Simulation summary

Q: What does r²SCAN+rVV10 give for a neutral calcium monovacancy in antiperovskite SnCa3O (space group Pm-3m) (vs. pure elements, 35 atoms/cell)?
A: The defect formation energy is 2.59 eV.

Task: estimate the r²SCAN+rVV10 result for a nanosheet of MoSeTe (space group Cm) (2 monolayers) (remark: doubtful).
Answer: IP 5.04 eV

Q: What does revPBE give for the NiPdCoMn (110) surface (space group Pmm2) (film thickness 8.5 Å) (remark: doubtful: it includes the strain energy of another functional's geometry)?
A: The surface energy σ is 1.65 J m⁻².

Task: estimate the DFT-PBEsol result for a neutral germanium monovacancy (next to 4 Ge) in ordered Si0.125Ge0.875 (space group P-43m) (calculated in a cell of 32 atoms).
Answer: average outward displacement of the defect's nearest neighbors -0.405 angstrom and maximum displacement of a host atom from its unrelaxed position 0.428 angstrom

Task: estimate the DFT-PBEsol result for Ge substituting for N in AcN (space group P63mc) (1 in 24).
Answer: D(E) averaged from about 0.4 eV below to about 0.4 eV above E_F 0.262 states/eV per atom

Q: What does AM05 give for galena (lead sulfide)?
A: The volume is 26.5 Å³ per atom.
In the lab, it shows a volume of 25.91 Å³/atom (150 K, diffraction).

Q: What does DFT-PBE give for AlSc2N3 (space group C2/m)?
A: The m_e* is 0.29 m₀.

Task: estimate the r²SCAN+rVV10 result for a neutral fluorine monovacancy in parascandolaite (potassium magnesium fluoride) (calculated in a cell of 40 atoms).
Answer: total magnetic moment per cell 1 μ_B and largest on-site spin moment 0.020 μ_B

Task: estimate the DFT-PBEsol result for ordered W0.5Mo0.5O3 (space group P4cc).
Answer: E_form -2.08 eV/atom

Q: What does DFT-PBE give for LiAg (space group R-3m)?
A: The volume is 16.0 Å³ per atom.
As measured, LiAg (Pm-3m) has a volume of 15.90 Å³/atom (diffraction).

Task: estimate the PET-OMat-S+D3(BJ) (machine-learned potential) result for Cd6S3Te2Se (space group P31m).
Answer: compression modulus 49 GPa

Q: What does HSE06@PBE give for ordered SnS0.5Se1.5 (space group Cm)?
A: The theoretical minimum direct band gap is 1.633 eV.

Q: What does DFT-PBEsol give for rock-salt lead telluride (space group Fm-3m)?
A: The volume is 33.4 Å³ per atom.
As measured, PbTe (Fm-3m) has a volume of 33.90 Å³/atom (diffraction).

Q: What does WC give for the BiPdHf (110) surface (space group I4mm) (film thickness 14.3 Å)?
A: The electron work function is 4.05 eV.

Task: estimate the DFT-r2SCAN result for the ReMnGe2 (001) surface (space group P2_1) (film thickness 14.4 Å) (remark: doubtful).
Answer: electron work function 4.72 eV

Task: estimate the DFT-r2SCAN result for Al2NP (space group R-3m).
Answer: D(E) averaged from about 0.4 eV below to about 0.4 eV above E_F 0.179 states/eV per atom

Task: estimate the DFT (LDA) result for the ZnMn (110) surface (space group Pm-3m) (film thickness 8.5 Å) (remark: not the ground state).
Answer: electron work function 4.47 eV

Task: estimate the GFN1-xTB (tight binding) result for Re substituting for W (site 3 of 4) in W2S3Se (space group Pmm2) (1 in 8) (remark: doubtful: it relaxed to a cell whose proportions differ from the given one's by over 8%).
Answer: theoretical largest energy gap near the Fermi level 0.448 eV and theoretical electronic gap between occupied and empty levels 0.000 eV

Q: What does revPBE give for PtCoGeSi (space group P2_1)?
A: The theoretical band gap is 0.00 eV.

Task: estimate the DFT-PBE result for the lanthanum lutetium oxide (11-20) surface (space group P3m1) (film thickness 3.8 Å).
Answer: IP 4.57 eV

Q: What does DFT-PBE give for an oxygen-for-hydrogen substitution (1-fold site) in lithium aluminum hydride (space group Cmm2) (biaxial ε_∥ = +0.75% on (110), 6.25% O)?
A: The theoretical largest energy gap near the Fermi level is 3.243 eV and the theoretical electronic gap between occupied and empty levels is 0.000 eV.

Task: estimate the PET-OMat-S+D3(BJ) (machine-learned potential) result for a nanosheet of ordered W0.25Mo0.75S2 (space group Cm) (2 monolayers).
Answer: energy of cleavage 0.51 J m⁻²

Task: estimate the PET-OMAD-S (machine-learned potential) result for the ordered Sn0.5Ge0.5Te (11-20) surface (space group C2/m) (film thickness 4.3 Å).
Answer: surface energy σ 0.26 J m⁻²

Task: estimate the DFT-PBEsol result for the hcp lanthanum (0001) surface (film thickness 14.9 Å).
Answer: electron work function 3.28 eV
Experimentally, La (α, hexagonal, P63/mmc) has a work function of 3.5 eV.

Q: What does DFT-HSE06 give for a nanosheet of Bi2SeTe2 (space group R3m) (number of layers: 1) (remark: doubtful)?
A: The IP is 6.25 eV.

Q: What does DFT-PBE give for a neutral Al vacancy (6-fold site) in Cu2Al3 (space group P-3m1) (45-atom cell)?
A: The D(E) averaged from about 0.4 eV below to about 0.4 eV above E_F is 0.275 states/eV per atom.

Q: What does WC give for a neutral hydrogen monovacancy in sodium hydrosulfide (space group P2_1/m) (calculated in a cell of 36 atoms)?
A: The total magnetic moment per cell is 1 μ_B and the largest on-site spin moment is 0.691 μ_B.

Q: What does DFT (LDA) give for the Al9Nb2Ti (100) surface (space group C2/m) (film thickness 6.8 Å)?
A: The surface energy σ is 1.93 J m⁻².

Q: What does MACE-MPA-0 (machine-learned potential) give for the (110) surface of rock-salt HfN (space group Fm-3m) (4.8 Å film)?
A: The surface energy σ is 2.54 J m⁻².

Task: estimate the DFT-PBEsol result for neutral antisite antimony on the gallium sublattice (next to 4 Sb) in Ga3AsSb2 (space group I-4m2) (vs. pure elements, 30 atoms/cell).
Answer: defect formation energy 1.87 eV

Q: What does rev-vdW-DF2 give for the Re3N (11-20) surface (space group P-6m2) (film thickness 7.0 Å)?
A: The theoretical band gap is 0.00 eV.

Task: estimate the PET-OMAD-S (machine-learned potential) result for the MoTiN2 (11-20) surface (space group P6_3/mmc) (film thickness 7.2 Å).
Answer: surface energy σ 2.51 J m⁻²